When VScO3 (space group Ibca) is calculated with r2SCAN+U with independent particles and r2SCAN+U's gap, the spread of the absorption onset energy E_onset between polarisations is 0.19 eV, the high-frequency dielectric constant ε_∞ in the independent-particle approximation is 5.06, the α at λ = 589 nm is 3.19 per μm and the photovoltaic efficiency limit for an absorber thickness of 30 nm is 3.24 %.
When Mn3Hg2O8 (space group C2/m) is calculated with r2SCAN+U, the mass density is 7.57 g/cm3 and the formation energy with respect to competing phases is -6 meV/atom.
We ran Boltzmann equation in r2SCAN on LaKI4 (space group P2/c) (temperature: 300) and found that its average phonon linewidth-to-frequency ratio at 300 K from the Boltzmann transport equation with r2SCAN is 23.00 %.
We ran r2SCAN+rVV10 on Ni2Sc7Te2 (space group Imm2) and found that its bulk modulus is 80 GPa.
As measured, Cd0.25Zn0.75O (alloy, P63mc) has a band gap of 2.46 eV (film, near-band-edge luminescence). We ran HSE06 on ordered Cd0.25Zn0.75O (space group P3m1) and found that its calculated smallest direct band-gap energy E_g,dir is 1.75 eV, its calculated band gap with SOC is 1.74 eV, its mass density is 5.97 g/cm3 and its formation energy with respect to competing phases is 42 meV/atom.
Experimentally, BaZrS3 (Pnma) has a Young's modulus of 84.2 GPa (single crystal, nanoindentation). We ran r2SCAN+rVV10 on perovskite barium zirconium sulfide (space group Pnma) and found that its G is 36 GPa and its Young's modulus (Y) is 95 GPa.
We ran strained cells' stresses (r2SCAN) on tetragonal silver indium selenide (temperature: 900, bands: hse06, carriers: electrons, doping: 19) and found that its input longitudinal modulus for the AMSET calculation is 69 GPa.
When MgPtGa4 (space group I4/mcm) is calculated with r2SCAN+rVV10, the net spin moment is 0.0 μ_B/atom.
When Heusler GaMnCo2 (space group Fm-3m) is calculated with r2SCAN, from the optical spectrum, the Drude plasma frequency is 3.27 eV.
We ran r2SCAN+U on MnSr2Si2O7 (space group P-421m) and found that its bulk modulus is 91 GPa.
We ran HSE06 on Li2HfN2 (space group P-3m1) and found that its formation energy per atom is -1.3 eV/atom.
When pyrochlore scandium pyrogermanate is calculated with G0W0 from r2SCAN, the calculated lowest direct QP bandgap (G0W0, before subtracting the exciton binding energy) is 6.57 eV.
When ordered Ga0.875Al0.125As (space group F-43m) is calculated with r²SCAN, the formation energy per atom is -0.5 eV/atom.
We ran r2SCAN's bands fitted to HSE06's (with spin-orbit coupling) on AlHg2AgTe4 (space group I-42m) and found that its band-gap energy of the bands employed, from HSE06 with spin-orbit coupling (SOC) is 0.74 eV.
We ran r2SCAN+rVV10 on ZnAg2SiO4 (space group Pc) and found that its G is 18 GPa and its Young's modulus (Y) is 52 GPa.
When GaZn2LiSe4 (space group I-42m) is calculated with r²SCAN, the net spin moment is 0.0 μ_B/atom.
When Y5GeSi2 (space group I4/mcm) is calculated with r²SCAN, the calculated E_g is 0.0 eV.
We ran Boltzmann equation in r2SCAN+rVV10 on ordered Mg0.2Zn0.8Te (space group P3m1) and found that its κ_L,max/κ_L,min at 300 K (r2SCAN, BTE) is 1.65, its minimum principal component of κ_ph(300 K) from the BTE at the r²SCAN level is 7.53 W m-1 K-1, its average phonon linewidth-to-frequency ratio at 300 K from the Boltzmann transport equation with r2SCAN is 1.03 % and its r2SCAN BTE lattice thermal conductivity at 300 K, averaged over x, y and z is 10.79 W m-1 K-1.
We ran HSE06 on chalcopyrite MgSiAs2 (space group I-42d) and found that its volume per atom is 23 Å^3/atom.
When ZnIn2Te4 (zinc indium telluride) (space group I-4) (bands: hse06, direction: fastest, kelvin: 300, field: 100, length: 50, height: 0.34) is calculated with ensemble Monte Carlo (on r2SCAN's valleys corrected by HSE06, with an input set by hand) (remark: with an input chosen by hand), the electron peak velocity v_peak is 1.09 10⁷ cm/s, the electric field to reach 90% of the maximum electron drift velocity is 9.7 kV/cm, the electric field at peak electron drift velocity is 13 kV/cm, the electron velocity roll-off from the peak field E_p to 2E_p is 25 %, the electron v_d (100 kV/cm) is 0.47 10⁷ cm/s and the average carrier energy for electrons under a 100 kV/cm applied field is 0.509 eV.
When the (010) surface plane of matsubaraite (Ti5Sr4Si4O22) (space group C2/m) is calculated with r²SCAN, the surface formation energy is 1.3 J/m².
We ran Eliashberg theory (on r2SCAN's linear response, with PBEsol's spin-orbit correction) on La2Pt3Si (space group Pmm2) and found that its ξ_clean (r²SCAN, incl. spin-orbit coupling correction, if any) is 198 nm, its electron–phonon coupling constant times mean square phonon energy is 129.1 meV² and its logarithmic average phonon frequency ω_log in r2SCAN, including any spin-orbit correction is 10.3 meV.
When the (100) surface plane of KB6 (potassium hexaboride) (space group Pm-3m) is calculated with r²SCAN, the surface formation energy is 1.3 J/m².
When Ga6IrLa (space group P4/mmm) is calculated with r²SCAN, the current spin polarisation (positive for majority spin) is 0.00 %, the lowest plasma frequency ω_p along any direction is 4.20 eV, the maximum directional plasma frequency ω_p,max is 5.22 eV, the bulk resistivity times mean free path, ρ_0λ is 15.4 10⁻¹⁶ Ω m², the ρλ along the best axis is 13.4 10⁻¹⁶ Ω m² and the resistivity times electron mean free path along the axis where the product is largest is 21.9 10⁻¹⁶ Ω m².